How well do first-principles methods describe NdAg2Si2 (I4/mmm)?

### Volume
| source | value | notes |
|---|---|---|
| r²SCAN | 19.11 Å³/atom | calculated |
| measured | 18.97 Å³/atom | diffraction |